compound  symmetry  system  theory  remark  result  expt.
Hf<sub>2</sub>TiN<sub>2</sub>  No. 12  -  DFT-r2SCAN  -  density ρ 11.04 g/cm3; energy relative to competing phases 28 meV atom⁻¹; cohesive energy 7.01 eV atom⁻¹; DOS at the Fermi level 0.37 per eV per atom  -
LiIn<sub>4</sub>Se<sub>5</sub>  No. 87  -  r2SCAN with the coupling to phonons  -  electronic heat capacity coefficient γ<sub>el</sub> (r2SCAN functional) 12.57 mJ/(mol K²)  -
Os<sub>4</sub>AlSi<sub>3</sub>  No. 123  -  DFT-PBEsol  -  density ρ 14.13 g/cm3; energy relative to competing phases 17 meV atom⁻¹; DOS at the Fermi level 0.30 per eV per atom  -
PtAsP  No. 198  -  DFT-r2SCAN  -  formation enthalpy -0.68 eV atom⁻¹  -
CaLa<sub>2</sub>O<sub>4</sub>  No. 122  -  DFT-r2SCAN  -  formation enthalpy -3.46 eV atom⁻¹  -
Mn<sub>2</sub>FeAl  No. 44  -  DFT-r2SCAN  -  formation enthalpy -0.16 eV atom⁻¹  -
Ge<sub>3</sub>Se<sub>4</sub>  No. 166  -  optB86b-vdW  -  volume 22.3 Å³/atom  -
Al<sub>2</sub>SeS<sub>2</sub>  No. 156  temperature: 300  Boltzmann equation in r2SCAN+rVV10  -  directionally averaged lattice thermal conductivity κ<sub>L</sub> at room temperature from the r2SCAN phonon BTE 7.00 W/mK; lattice thermal conductivity along the least conductive direction at room temperature (dispersion-corrected r2SCAN) 2.19 W/mK; highest-to-lowest directional ratio of lattice thermal conductivity κ<sub>l</sub> at room temperature obtained by solving the BTE with r2SCAN force constants 4.30; mean relative phonon linewidth at room temperature (dispersion-corrected r2SCAN) 2.1 %; fractional contribution of intermode tunnelling to κ<sub>ph</sub> at room temperature from the phonon Boltzmann equation in r2SCAN 2.09 %  -
Cs<sub>4</sub>HgGa<sub>2</sub>SiTe<sub>8</sub>  No. 9  -  DFT-r2SCAN  -  calculated energy band gap 0.88 eV  -
Mg<sub>2</sub>RhSi<sub>2</sub>(10-1) surface  No. 12  -  DFT-r2SCAN  -  surface energy 1.27 J/m^2  -
MnFeB  No. 12  -  DFT-r2SCAN  -  density ρ 7.14 g/cm3; energy relative to competing phases 88 meV atom⁻¹; cohesive energy 4.92 eV atom⁻¹; DOS at the Fermi level 0.39 per eV per atom  -
hafnium titanate (HfTiO<sub>4</sub>)  No. 119  gap: G0W0  the Bethe-Salpeter equation (on r2SCAN's bands)  -  lowest singlet exciton binding energy from the Bethe–Salpeter equation 0.521 eV; energy of the first bright exciton relative to the lowest singlet 0.000 meV; energy spacing from the lowest singlet exciton (S<sub>1</sub>) to the first nondark one 0.000 meV; first bright exciton's total oscillator strength 3.21 per nm³; lowest bright exciton oscillator strength for optimally polarised light 4.8 per nm³; energy of the lowest singlet exciton relative to the lowest triplet 38.2 meV  -
DyGa2Sn14  F-43m  -  DFT-r2SCAN  -  resistivity ρ at 300 K 87.4 μΩ cm  -
HgZn<sub>4</sub>Si<sub>5</sub>As<sub>10</sub>  No. 1  -  r2SCANh  -  calculated energy band gap 1.85 eV  -
CaBi<sub>4</sub>Nb<sub>2</sub>O<sub>11</sub>Te  No. 26  -  r2SCANh  -  net magnetization 0.00 Bohr magnetons per atom  -
beryllium (Be)  No. 166  -  vdW-DF3-opt2  -  volume 7.8 Å³/atom  Be (P63/mmc): volume = 8.11 Å³/atom (diffraction)
IrAlSi6  R-3  (12-32) surface  DFT-r2SCAN  -  surface energy 1.34 J/m^2  -
In<sub>2</sub>VTe<sub>4</sub>(0001) surface  No. 164  -  r2SCAN+rVV10  -  VBM depth below vacuum 4.50 eV  -
Bi<sub>4</sub>Se<sub>3</sub>S<sub>3</sub>  No. 26  -  strained cells' levels (r2SCAN, without spin-orbit coupling)  -  electron DP constant 1.9 eV  -
KAlSn<sub>5</sub>  No. 5  -  r2SCAN+rVV10  -  net magnetization 0.00 Bohr magnetons per atom  -
CuAu-I GaAlAs<sub>2</sub>  -  -  r2SCANh  without LO-TO splitting  top zone-centre optical mode 379 1/cm  -
mercurous tungstate (Hg<sub>2</sub>WO<sub>4</sub>)  No. 14  (010)-oriented surface  DFT-r2SCAN  -  VBM depth below vacuum 7.02 eV  -
FeAlBP3O12  P-3  temperature: 300  Boltzmann equation in the hybrid HSE06  -  HSE06 mean relative line width of the phonon modes at room temperature from the Peierls-Boltzmann equation 1.98 %; κ<sub>C</sub>/(κ<sub>P</sub> + κ<sub>C</sub>) at room temperature (phonon BTE, HSE06) 9.92 %  -
IrGe4  P3121  -  DFT-r2SCAN  -  density ρ 9.16 g/cm3; energy relative to competing phases 38 meV atom⁻¹; cohesive energy 4.65 eV atom⁻¹; DOS at the Fermi level 0.23 per eV per atom  -